Simulation summary

We ran PBEsol+DMFT on FeTaO4 [F222] and found that its theoretical band gap is 1.35 eV. We ran BLYP on HfAg2 [P4/nmm] and found that its theoretical band gap is 0.00 eV. We ran HISS on cubic RhSn$_{2}$ [#225] ((001) biaxial strain, ε$_{∥}$ = +2%, ε$_{⊥}$ = 0) and found that its theoretical band gap is 0.00 eV. Experimentally, unstrained RhSn2 (C16, I4/mcm) has a band gap of 0 eV (a metal, no gap). When tetragonal Cu$_{8}$Co [#139] is calculated with r2SCAN meta-GGA, the theoretical band gap is 0.00 eV. When VAu [P21/m] is calculated with HSE12+SOC, the theoretical band gap is 0.00 eV. When monoclinic Rb$_{2}$NaRhI$_{4}$Br$_{2}$ [#12] is calculated with DD-r2SCANH, the theoretical band gap is 3.23 eV. When rhombohedral InAl$_{6}$P$_{6}$As [#160] is calculated with HLE16, the theoretical band gap is 2.44 eV. When trigonal HfSSe [#156] (biaxially strained by -4.5% in the (0001) plane) is calculated with HSE12s, the theoretical band gap is 0.57 eV. We ran PBEsol+DMFT on monoclinic manganese niobate [#12] and found that its theoretical band gap is 2.74 eV. When HfSn4S6Se4 [P3m1] (+1.5% biaxial strain in the (0001) plane, other dimensions held) is calculated with r2SCAN+D3(BJ)-ATM, the theoretical band gap is 0.74 eV. When tetragonal magnesium orthosilicate [#122] (under an applied pressure of 3 GPa) is calculated with HSE06 hybrid DFT, the theoretical band gap is 6.78 eV. Experimentally, Mg2SiO4 (forsterite, Pnma) at ambient pressure has an optical gap of 7.5 eV (single crystal, onset of absorption, possibly excitonic, band gap may be higher, optical transmission). When monoclinic SnSi$_{3}$Ge$_{4}$ [#6] is calculated with HSE06 hybrid DFT, the theoretical band gap is 0.86 eV. We ran HSE06 hybrid DFT on orthorhombic GaIn$_{4}$P$_{2}$As$_{3}$ [#44] (biaxially strained by +3% in the (001) plane) and found that its theoretical band gap is 0.54 eV. When cubic Ba$_{2}$ZnTeO$_{6}$ [#225] is calculated with HSE06@PBE, the theoretical band gap is 2.45 eV. When Ba2ZnTeO6 (12-layer polytype, R-3m) is measured, the band gap is 3.52 eV (powder, UV-visible absorption). We ran GGA-PBEsol on rhombohedral Mg$_{2}$CdSnS$_{4}$ [#160] (with the lattice vectors of Mg$_{2}$CdZnS$_{4}$) and found that its theoretical band gap is 0.47 eV. When L12 yttrium trialuminide is calculated with HSE06 hybrid DFT, the theoretical band gap is 0.00 eV.